DFT-PBEsol predicts that orthorhombic PtGe has a volume of 16.2 Å³ per atom. Experimentally, it has a volume of 16.08 Å³/atom (diffraction).
PET-OMAD-S (machine-learned potential) gives ordered Ta₀.₆Nb₀.₄N (Amm2) ((001) plane strained biaxially by -1%) an energy relative to the unstrained cell of 4.758 meV/atom and a mean in-plane stress, positive in tension of -7.108 GPa.
DFT-PBE predicts that Cs2O (R-3m) (+3% shear strain between [0001] and [1-100]) has an energy relative to the unstrained cell of 0.022 meV/atom and a shear stress of 0.006 GPa.
MACE-MPA-0 (machine-learned potential) gives ordered AlP₀.₇₅As₀.₂₅ (I4̄2m) ((001) plane strained biaxially by -1%) a volume of 21.1 Å³ per atom.
rev-vdW-DF2 gives iridium selenide (IrSe₂) (P3̄m1) a density of states at the Fermi level of 0.630 states/eV per atom and a mean Fermi velocity of 4.207 10⁵ m/s.
DFT-PBEsol gives BeHg3S3Te (Pmm2) a formation energy of -0.06 eV per atom.
DFT-PBE predicts that Mg6LuSc (P-6m2) (+5.4% shear strain between [11-20] and [0001]) has a density of states within about 0.2 eV of the Fermi level of 0.853 states/eV per atom.
DFT-PBE predicts that rutile-type WO₂ has a lowest optical phonon at the zone centre (negative if imaginary) of 143.0 cm⁻¹.
DFT (LDA) predicts that ordered HfGe₀.₅Si₀.₅O₄ (I4̄) has a volume of 9.8 Å³ per atom.
DFT-PBE gives Si₂CSn (Pmm2) a density of states within about 0.2 eV of the Fermi level of 0.252 states/eV per atom and a mean Fermi velocity of 8.576 10⁵ m/s.
PBE+D3(BJ) predicts that SnZrNb2S8 (P3m1) (+1.6% biaxial strain in the (0001) plane) has a volume of 20.7 Å³ per atom.
SevenNet-l3i5 (machine-learned potential) gives karrooite (MgTi₂O₅) (Cmcm) ((001) plane strained biaxially by -2%) an energy relative to the unstrained cell of 10.35 meV/atom and a mean in-plane stress, positive in tension of -7.244 GPa.
DFT (LDA) gives zinc lead sulfide (ZnPbS₂) (P4mm) (pressure: 4 GPa) (remark: doubtful) a density of states within about 0.2 eV of the Fermi level of 0.155 states/eV per atom.
DFT-PBE gives ordered SrHf₀.₅Zr₀.₅O₃ (Pmma) a density of 6.392 g/cm³, a mean distance to the nearest neighbour of 2.180 Å, a lattice constant a of 8.210 Å, a lattice constant b of 5.847 Å and a lattice constant c of 5.855 Å.
DFT-HSE06 predicts that ordered Ga₀.₂₅Al₀.₇₅N (P4̄3m) has a computed band gap of 4.68 eV. In the lab, Ga0.25Al0.75N (alloy, wurtzite, P63mc) shows a band gap of 5.25 eV (film, 300 K, deep-UV photoluminescence).
SevenNet-l3i5 (machine-learned potential) gives sodium indium tin oxide (NaInSnO₄) (Pmc2₁) a bulk modulus of 81 GPa.
PET-OMat-S (machine-learned potential) gives TlAlSSe (R3m) a volume of 22.8 Å³ per atom.
DFT-PBE gives AgYSe2 (P3m1) an electron effective mass of 0.16 electron masses.
GFN1-xTB (tight binding) predicts that cubic BN ((001)-plane biaxial strain: +2%, cell clamped out of plane) has an energy relative to the unstrained cell of 13.55 meV/atom and a mean in-plane stress, positive in tension of 17.68 GPa.
DFT-PBEsol gives CsSbO2 (C2/c) a lattice constant a of 8.084 Å, a lattice constant b of 9.812 Å, a lattice constant c of 5.586 Å, a density of 5.082 g/cm³, a mean distance to the nearest neighbour of 2.230 Å and a β of the conventional cell of 122.3 °. As measured, CsSbO2 (C2/c) has a = 8.102, b = 9.772, c = 5.576 Å (single crystal, 293 K, single-crystal X-ray diffraction, on the paper's own axes).
PET-OMAD-S (machine-learned potential) gives Zr₂Rh₄AlBi intermetallic (R3̄m) a formation energy of -0.76 eV per atom.
AM05 predicts that B2 LuAu (Pm3̄m) (in the unit cell of YAu) has a bulk modulus of 90 GPa.
DFT (LDA) predicts that NbWS₂Se₂ (P6̄m2) (+3% strain applied along the [0001] axis) has a density of states within about 0.2 eV of the Fermi level of 0.489 states/eV per atom.
DFT-r2SCAN predicts that HfSn2 (P6222) (+2.4% biaxial strain in the (0001) plane) (remark: doubtful) has an energy relative to the unstrained cell of 16.97 meV/atom.
PET-OMat-S (machine-learned potential) predicts that Ba₃Pb₃P₄S₁₆ (C2/m) has a lowest optical phonon at the zone centre (negative if imaginary) of -67.38 cm⁻¹.
DFT-PBE predicts that potassium lanthanum titanium oxide (KLaTi₂O₆) (Amm2) (shear strain of +3.6% between the [001] and [100] directions) has a mean distance to the nearest neighbour of 2.051 Å, a shortest distance from Ti to its first shell of neighbours of 1.870 Å and a longest distance from Ti to its first shell of neighbours of 2.100 Å.
DFT-PBEsol gives MgFeF4 (Cmmm) (-1.5% uniaxial strain along [001]) a magnetic moment of 0.67 μB per atom.
PBE+D3(BJ) gives TaMoSSe₃ (P3m1) a volume of 19.9 Å³ per atom.
SevenNet-0 (machine-learned potential) gives Sc₆BN₇ (C2/m) (remark: without LO-TO splitting) a highest zone-center phonon of 751 cm⁻¹.
revTPSS gives LaYLu2O6 (Pm) (+2% uniaxial strain along [100]) a volume of 13.4 Å³ per atom.
rev-vdW-DF2 predicts that molybdenum tantalum telluride (MoTaTe₄) (P6̄m2) ((0001) plane strained biaxially by -2%) has a volume of 25.3 Å³ per atom.
DFT-PBEsol gives lithium copper oxide (LiCuO₂) (P3m1) a density of 4.527 g/cm³, a mean distance to the nearest neighbour of 1.922 Å, a lattice constant a of 2.957 Å, a lattice constant c of 4.964 Å and a shortest distance from Cu to another atom of 1.938 Å.